Computed values

compound  symmetry  system  theory  remark  result  lab value
hexagonal AlBaCu$_2$  #194  (10$\bar{1}$0) surface plane, slab thickness = 7.4 Å  HSEsol  doubtful: it includes the strain energy of another functional's geometry  surface energy γ 1.08 J/m2  -
CaMg2N2  P-3m1  Si substituting for N, 1 in 12  N12  -  total spin magnetic moment of the cell 1.001 μB; largest atomic spin magnetic moment 0.187 μB  -
MgAg2SiSe4  I-42m  Cu substituting for Ag, 25% Cu  r2SCAN50  -  theoretical largest energy gap near the Fermi level 4.404 eV; theoretical energy separation between the highest filled and lowest empty states 4.404 eV  -
orthorhombic CdCs$_4$F$_8$Fe  #65  -  PBEsol  -  net magnetic moment μ 0.29 μB per atom  -
cubic Cu$_4$InLa  #216  neutral missing Cu atom ($\mathrm{V_{Cu}}$), 24-atom simulation cell, with respect to the elemental phases  PET-MAD-S 1.6 (machine-learned potential)  -  E$_{form}$ 0.83 eV  -
hexagonal Ce$_3$Sb$_5$Ti  #193  Cd-for-Sb substitution ($\mathrm{Cd_{Sb}}$) (8-fold site), substituted fraction x = 1/20  PBEsol  -  ΔE$_{sub}$ 1.04 eV  -
rhombohedral Cd$_2$Hg$_2$MgTe$_5$  #160  -  HSE06  -  unit cell dimension a 4.632 Å; cell length c 56.54 Å; crystallographic density D$_x$ 6.108 g/cm³; nearest-neighbor distance averaged over all atoms 2.829 Å; smallest interatomic separation 2.804 Å  -
trigonal ordered Cd$_{0.625}$Hg$_{0.375}$S  #156  I-for-S substitution ($\mathrm{I_{S}}$) (site 3 of 8), substituted fraction x = 1/24  HSE06  doubtful: it includes the strain energy of another functional's geometry  ΔE$_{sub}$ 0.84 eV  -
SmTl  Pm-3m  -  PBEsol  -  atomic volume 29.1 Å³/atom  volume 28.09 Å³/atom (diffraction)
tetragonal PdV$_7$  #139  Pt-for-Pd substitution ($\mathrm{Pt_{Pd}}$), substituted fraction x = 1/4  HSE06  -  ΔE$_{sub}$ -1.51 eV  -
rhombohedral Au$_4$CuMg$_2$Sn  #166  -  MN15-L  -  average DOS within approximately ±0.4 eV of the Fermi level 0.271 states/eV per atom  -
HfTa4C5  I4/m  -  PET-OMAD-S (machine-learned potential)  -  atomic volume 11.2 Å³/atom  -
Pd3AuSn2Sb6  R-3  Cu substituting for Pd, 1 in 6  r2SCAN  -  average DOS within approximately ±0.4 eV of the Fermi level 0.429 states/eV per atom  -
tetragonal Ag$_3$Au$_4$Pd  #139  -  PBEsol  without LO-TO splitting  highest Γ-point phonon frequency 175 1/cm  -
tetragonal Ir$_4$Mg$_3$Ta  #123  Pt-for-Ir substitution ($\mathrm{Pt_{Ir}}$), substituted fraction x = 1/16  PBEsol  -  ΔE$_{sub}$ -0.61 eV  -
orthorhombic GeMn$_2$  #69  -  rev-vdW-DF2  -  net magnetic moment μ 1.73 μB per atom  -